formula, functional, volume [Å³ per atom], experimental value
monoclinic wolframite-type CuWO₄, r2SCAN+U, 11, CuWO4 (P-1): volume = 11.10 Å³/atom (diffraction)